DFT results

r²SCAN+rVV10 run on KTh₄Ni₄ [Pmmn], ISPIN = 1 finished: V/N = 25.2 Å3/atom
HSE06 hybrid DFT run on SrLaGaO₄ [I4mm] finished: V/N = 13.2 Å3/atom
HSE06+D3 run on YSI [R-3m] finished: V/N = 29.7 Å3/atom
r²SCAN+D4 run on HfNBr [P4/nmm] finished: V/N = 24.4 Å3/atom [experimental value: HfNBr (Pmmn): volume 21.12 Å³/atom (diffraction)]
r2SCAN meta-GGA run on KNaGdNbO₅ [P4/nmm] finished: V/N = 14.6 Å3/atom
rev-vdW-DF2 run on PaTe₃ [P2₁/m] finished: V/N = 31.8 Å3/atom
r²SCAN+rVV10 run on YAsO₃ [P-1] finished: V/N = 14.8 Å3/atom
r2SCAN meta-GGA run on CaHPO₄ [Cc] finished: V/N = 10.8 Å3/atom [experimental value: CaHPO4 (P1): volume 11.05 Å³/atom (diffraction)]
r²SCAN+rVV10 run on Zr₂ReRh [Fm-3m] finished: V/N = 17.5 Å3/atom
r2SCAN meta-GGA run on CHA-type SiO₂ finished: V/N = 22.0 Å3/atom [experimental value: SiO2 (P3221): volume 12.56 Å³/atom (298 K, diffraction)]
r2SCAN meta-GGA run on PdAuSn₂ [P-3m1] finished: V/N = 21.3 Å3/atom
r2SCAN meta-GGA run on Os [P6₃/mmc], ISPIN = 1 finished: V/N = 14.0 Å3/atom [experimental value: Os (P63/mmc): volume 13.98 Å³/atom (diffraction)]
r²SCAN+rVV10 run on VO(AsO₄) [P4/n] finished: V/N = 11.7 Å3/atom [experimental value: VO(AsO4) (P21/c): volume 11.92 Å³/atom (298 K, diffraction)]
r²SCAN+rVV10 run on Li₂B₃N₃Te [P321] finished: V/N = 14.1 Å3/atom
DFT-LDA run on V4GaGe3 [I4/mcm] finished: V/N = 13.3 Å3/atom
r2SCAN meta-GGA run on Na₄SnS₄ [P-42₁c] finished: V/N = 23.7 Å3/atom
r²SCAN+rVV10 run on Rb₂Yb₅Si₁₂ [P-4m2] finished: V/N = 23.2 Å3/atom
r2SCAN meta-GGA run on MoSBr [F-43m] finished: V/N = 21.0 Å3/atom
r²SCAN+rVV10 run on SrSnP [P4/nmm] finished: V/N = 28.3 Å3/atom
r2SCAN meta-GGA run on 2H-Ag finished: V/N = 17.3 Å3/atom [experimental value: volume 17.81 Å³/atom (diffraction)]
r2SCAN meta-GGA run on NaBH₃ [C2/m] finished: V/N = 9.5 Å3/atom
r2SCAN meta-GGA run on La₂Ni₈In₂H [C2/m], ISPIN = 1 finished: V/N = 14.9 Å3/atom
r2SCAN meta-GGA run on Heusler ScPt₂Sn finished: V/N = 17.7 Å3/atom [experimental value: volume 17.28 Å³/atom (diffraction)]
DFT (PBE) run on Pt3BBi [P4mm] finished: V/N = 16.6 Å3/atom